Computed values

NbNiSi in F-43m / DFT (PBE) / density 6.549 g/cm³ / mean distance to the nearest neighbour 2.455 Å / lattice constant a 5.670 Å / mean distance from the Nb site to its 4 nearest neighbours 2.455 Å
Bi2 Mg1 O6 Ti1 in R-3, #148, (0001) plane strained biaxially by +1% / SevenNet-0 (machine-learned potential) / energy relative to the unstrained cell 1.868 meV/atom / mean in-plane stress, positive in tension 2.289 GPa
Cu2 S4 Ti1 W1 in P3m1, #156, at p = 1 GPa / DFT (PBE) / lattice constant a 3.315 Å / lattice constant c 13.38 Å / density 6.349 g/cm³ / mean distance to the nearest neighbour 2.303 Å / mean distance from the Cu site to its first shell of neighbours 2.282 Å
Hf1 O8 Ti2 Zr1 in C222, #21, (100) plane strained biaxially by -1% / r2SCAN meta-GGA / lattice constant a 5.571 Å / lattice constant b 10.01 Å / lattice constant c 5.451 Å / density 5.389 g/cm³ / mean distance to the nearest neighbour 1.979 Å / shortest distance from Zr to its first shell of neighbours 2.032 Å
cubic LaAlO3 / LAK / volume 11.1 Å³ per atom; vs experimental value: volume = 11.08 Å³/atom (diffraction)
Co8 Nb3 Ti1 in P-4m2, #115 / DFT (PBE) / lattice constant a 4.737 Å / lattice constant c 6.699 Å / density 8.815 g/cm³ / mean distance to the nearest neighbour 2.493 Å
Ga2 In1 N4 Y1 in R3m, #160 / PET-MAD-S 1.6 (machine-learned potential) / volume 11.4 Å³ per atom
tetragonal BaNi2As2 in I4/mmm, #139 / r2SCAN meta-GGA / density of states within about 0.2 eV of the Fermi level 0.725 states/eV per atom
As2 Ga5 P2 Sb1 in Cm, #8, (001) plane strained biaxially by +1% / DFT (PBEsol) / electron effective mass 0.04 electron masses
Au2Pb in Fd-3m / EAM (force field) / lowest optical phonon at the zone centre (negative if imaginary) 45.71 cm⁻¹
C3 Ta2 Ti1 in C2/m, #12, -1.5% [100] uniaxial strain / DFT (PBE) / density of states within about 0.4 eV of the Fermi level 0.302 states/eV per atom / energy relative to the unstrained cell 4.442 meV/atom / uniaxial stress, positive in tension -9.148 GPa
Ag1 Au2 Ge1 in Amm2, #38 / optB86b-vdW / density of states within about 0.2 eV of the Fermi level 0.355 states/eV per atom
hexagonal Gd2O3, (0001) plane strained biaxially by -1% / rigid-ion Morse (force field) / volume 14.8 Å³ per atom; vs experimental value: unstrained Gd2O3 (Ia-3): volume = 15.70 Å³/atom (diffraction)
La2MnFeO6 in R-3, -1% uniaxial strain along [0001] / DFT (PBEsol) (remark: not the ground state) / mean transverse strain 0.268 %
KSb2 in Fd-3m, on the lattice of KBi2 / WC (remark: doubtful) / density of states within about 0.2 eV of the Fermi level 0.825 states/eV per atom
Lu1 O3 Y1 in P3m1, #156 / DFT (PBE) / calculated band gap 4.00 eV
t-ZrO2, +3% [110] uniaxial strain / PBE0 / calculated band gap 6.18 eV; vs experimental value: unstrained ZrO2 (tetragonal, P42/nmc): band gap = 5.8 eV
Ag1 Al1 S1 Se1 in I212121, #24 / DFT (PBEsol) (remark: without LO-TO splitting) / highest zone-center phonon 420 cm⁻¹
S2 Ti1, 2D slab, at the lattice parameters of SnS2 / WC+SOC / hole mass (harmonic mean over directions) 0.157 m_e
Al2 Ba1 in Fd-3m, #227 / optB88-vdW / calculated band gap 0.00 eV
Al1 B2 In2 P5 in R3m, #160 / DFT (PBE) / calculated smallest direct gap 0.170 eV
B2 N1 P1 in P-6m2, #187, at p = 2 GPa / r²SCAN+D3(BJ) / hole mass (harmonic mean over directions) 0.112 m_e
B1 N3 Sc1 Y1 in Imm2, #44 / WC (remark: doubtful) / hole mass (harmonic mean over directions) 0.686 m_e
ordered Ge0.75Si0.25O2 in R-3, #148 / DFT (PBEsol) / volume 8.3 Å³ per atom
YScInN3 in P3m1 / DFT (PBE) (remark: doubtful: it includes the strain energy of another functional's geometry) / formation energy -1.07 eV per atom
Hf1 O8 Sn2 Ti1 in P3m1, #156, +1.5% [0001] uniaxial strain, lateral dimensions fixed / DFT (PBEsol) / hole mass (harmonic mean over directions) 2.969 m_e / energy relative to the unstrained cell 2.057 meV/atom / uniaxial stress, positive in tension 1.557 GPa
WZ InP, -1.6% [1-100] uniaxial strain / HSE06@PBE / calculated smallest direct gap 1.373 eV; vs experimental value: InP (P63mc): band gap = 1.42 eV (nanostructure, 300 K, photoluminescence)
ordered Mo0.75W0.25S2 in P-6m2, #187 / GFN1-xTB (tight binding) (remark: doubtful: it relaxed to a cell whose proportions differ from the given one's by over 8%) / elastic constant C13 12.14 GPa / elastic constant C33 82.51 GPa / elastic constant C44 7.84 GPa / Poisson's ratio (Hill average) 0.291
scheelite SrWO4, +3.6% [001] uniaxial strain / DFT (PBEsol) / hole mass (harmonic mean over directions) 2.414 m_e / energy relative to the unstrained cell 4.232 meV/atom / uniaxial stress, positive in tension 2.787 GPa
Ge2 Ir1 Pd2 Ru1 in P-6m2, #187 / DFT-LDA / density of states within about 0.2 eV of the Fermi level 0.725 states/eV per atom
Mo1 S6 W2, 2D slab, uniaxial strain of +2.4% parallel to the shortest primitive vector / GFN1-xTB (tight binding) / hole mass (harmonic mean over directions) 1.046 m_e / energy relative to the unstrained cell 5.138 meV/atom / uniaxial stress, positive in tension 2.204 N/m
Sc3In2N5 in C2/m, -0.75% uniaxial strain along [001] / PET-OMat-S+D3(BJ) (machine-learned potential) / volume 11.8 Å³ per atom